crystal  symmetry  system  method  remark  result  lab value
In₅GaSe₆  -  sheet, -0.75% equibiaxial in-plane strain  r2SCAN  -  me* 0.20 mₑ  -
Ge3Si7  Imm2  -1.5% biaxial strain in the (001) plane  HSE06@PBE  -  calculated E_gap 0.83 eV  Si0.70Ge0.30 (alloy, amorphous): optical gap 1.5 eV (film, hydrogenated (a-Si1-xGex:H))
ZrRu₂Nb₂N₅  Imm2  P = 5 GPa  PBEsol  -  N(E) within ~0.2 eV of EF 0.508 states/eV per atom  -
La₂AsO₂  I4/mmm  -  SCAN  doubtful: it includes the strain energy of another functional's geometry  formation energy per atom -2.98 eV atom⁻¹  -
ZnIn2S4  Aem2  -  LAK  -  me* 0.25 mₑ  -
CrAu₄  I4/m  spins antiparallel between neighbouring (110) planes  PBE  -  N(E) within ~0.4 eV of EF 0.451 states/eV per atom; maximum site-projected spin moment 3.564 Bohr magnetons; energy referenced to the state obtained from a ferromagnetic (FM) initial guess -57.64 meV per Cr atom  CrAu4 (Au4X structure, I4/m): ordered moment 3.2 μB (for Cr, literature magnetic measurement)
chalcostibite-type CuSbSe₂  -  -1% (010) biaxial strain  PBE  -  first-shell Cu bond distance (max.) 2.442 Å; ε⊥ (normal to the (010) plane) 0.701 %  -
half-Heusler TiCoAs  -  -  PBE  -  GH 89.21 GPa; polycrystalline Young's modulus (Hill) 228.4 GPa; C11 284.6 GPa; C12 117.3 GPa; C44 93.11 GPa  -
Ta₃NbS₁₀  P4mm  -  PBE  -  formation energy per atom -0.52 eV atom⁻¹  -
GaSc₂BN₄  P3m1  -  PBEsol  -  me* 0.32 mₑ  -
HfZrO4  P21/c  -  HSE06@PBE  -  calculated lowest direct bandgap 5.757 eV  -
WMoN2  P-3m1  -  PET-OMat-S (machine-learned potential)  -  GH 220.9 GPa; polycrystalline Young's modulus (Hill) 547.8 GPa; C11 566.1 GPa; C12 224.7 GPa; C13 216.5 GPa; C33 731.8 GPa  -